formula  symmetry  system  expt.  theory  remark  workfunction [eV]
NiSi2  Fm-3m  (111) surface, 9.3 Å film  NiSi2 (Fm-3m): work function 5.03 eV  GGA-PBEsol  -  4.55
TiVCo₂Si₂(010) slab  P2₁/m, #11  3.6-Å-thick slab  -  WC  -  4.46
bcc iron(001) slab  Im3̄m, #229  12.5-Å-thick slab  work function 4.67 eV ((001) face)  GGA-PBEsol  -  4.03
Pb₂SSe(112̄0) slab  R3̄m, #166  6.5-Å-thick slab  -  HSE03  doubtful: the step to a band edge, which was taken from another method's bands, may not hold here  4.50
Nb₅Sb₄(001) slab  I4/m, #87  7.1-Å-thick slab  -  GGA-PBE  -  4.32
NiClI  R3m, #160  two-dimensional structure, 3L  -  MS2  doubtful  4.11
L12 TiPt₃(111) slab  Pm3̄m, #221  6.8-Å-thick slab  work function 5.02 eV (single crystal, (111) face, ultraviolet photoelectron spectroscopy)  GGA-PBEsol  -  5.28
B2 CoAl  Pm-3m  (110) surface, 12.0 Å film  -  LDA  -  5.04